Na3MnH6 in No. 148, -3.6% (11-20) biaxial strain by HSE06 → net moment 0.20 μB per atom
L12 Fe<sub>3</sub>Ga in Pm-3m, shear strain of +3% between the [001] and [110] directions by rMS-RPBEl → net moment 1.78 μB per atom
W2CoIr3 in R-3m, on the lattice of Nb2CoIr3 by PBEsol → net moment 0.24 μB per atom
CdNiC<sub>2</sub>O<sub>6</sub> in R-3, under biaxial strain of -2% in the (0001) plane by PBEsol → net moment 0.20 μB per atom
Co<sub>3</sub>Ag<sub>2</sub>Ni<sub>3</sub> in P3m1 by r²SCAN+rVV10 → net moment 0.98 μB per atom
MnFe2Ni in I4/mmm by r2SCAN (remark: doubtful: it relaxed to a cell whose proportions differ from the given one's by over 8%) → net moment 2.43 μB per atom
AuNiO2 in R-3m by r²SCAN+rVV10 → net moment 0.25 μB per atom
Pt<sub>3</sub>Ni<sub>2</sub> in C2/m, constrained to the Rh<sub>3</sub>Ni<sub>2</sub> lattice by PBEsol → net moment 0.26 μB per atom
ordered VSe<sub>1.25</sub>S<sub>0.75</sub> in Cm by rev-vdW-DF2 → net moment 0.26 μB per atom
PtNi5 in P-6m2, on the lattice of CoNi5 by PBEsol → net moment 0.57 μB per atom
CoPd<sub>3</sub> in P4/mmm, under biaxial strain of +1% in the (001) plane by LDA → net moment 0.71 μB per atom [experiment: unstrained CoPd3 (phase not stated): saturation moment per atom 0.84 μB]
FeCo2NiB2 in Fmm2 by AM05 → net moment 0.68 μB per atom
full-Heusler Co<sub>2</sub>MnGa by HSE06 → net moment 1.89 μB per atom [experiment: saturation moment per atom 1 μB (L21 full Heusler, single crystal, SQUID magnetometry)]
Al<sub>2</sub>CrN<sub>3</sub> in C2/m by PBEsol → net moment 0.00 μB per atom
Tb<sub>2</sub>B in R-3m by PBEsol → net moment 4.38 μB per atom
CsLiMnTe<sub>2</sub> in I-4m2, under biaxial strain of -0.8% in the (001) plane by PBEsol (remark: not the ground state) → net moment 1.00 μB per atom
NbNi<sub>3</sub> in Pm-3m by SCAN → net moment 0.23 μB per atom
MnZnGe in P4/nmm by HSE06 (remark: not the ground state) → net moment 1.28 μB per atom
CuCd<sub>2</sub>As<sub>2</sub>O<sub>8</sub> in P-1 by PBEsol+SOC → net moment 0.08 μB per atom
MnInAl in P4<sub>2</sub>/mmc by PBEsol (remark: not the ground state) → net moment 0.52 μB per atom
VTe2 in P-6m2, +1% biaxial strain in the (0001) plane by HSE06 → net moment 0.33 μB per atom
AcCuTeO6 in P312, +1.2% shear strain between [11-20] and [0001] by r2SCAN → net moment 0.22 μB per atom
FePdPt2 in P4/mmm, -1.5% uniaxial strain along [110] by HSE06 → net moment 1.26 μB per atom
LiLa<sub>2</sub>FeO<sub>6</sub> in R-3 by PBEsol+U (remark: not the ground state) → net moment 0.30 μB per atom